[PBEsol+DMFT] Ir3Co in I4/mmm, +2% uniaxial deformation along [001], cell otherwise fixed: computed VBM–CBM gap = 0.00 eV
[DFT-LDA] Ta2GaC MAX phase, +2% isotropic strain within the (0001) plane: density of states within about 0.2 eV of the Fermi energy = 0.421 states/eV per atom
[GGA-PBEsol] Ti4Pd4AgAu3 in Imm2: density of states within about 0.4 eV of the Fermi energy = 0.525 states/eV per atom
[EAM (force field)] Ta2Co in I4/mcm: average volume per atom = 15.7 A^3/atom; vs measured: volume = 15.49 Å³/atom (diffraction)
[PET-OMat-S (machine-learned potential)] KInP2S7 in C2, external pressure of 2 GPa: average volume per atom = 24.2 A^3/atom; vs measured: KInP2S7 (C2) at ambient pressure: volume = 24.74 Å³/atom (diffraction)
[HSE] Cd6S2Se3Te in Cm, -1.6% isotropic strain within the (001) plane: computed VBM–CBM gap = 1.20 eV
[SevenNet-0 (machine-learned potential)] EuMg2Ag4 in I4/mmm: Hill shear modulus = 16.87 GPa, Young's modulus E in the Hill approximation = 45.96 GPa, stiffness matrix element C11 = 84.08 GPa, stiffness matrix element C12 = 53.30 GPa, stiffness matrix element C13 = 30.79 GPa, stiffness matrix element C33 = 101.0 GPa
[GGA-PBEsol] Pb2Sn2HgS5 in R3m: average volume per atom = 23.8 A^3/atom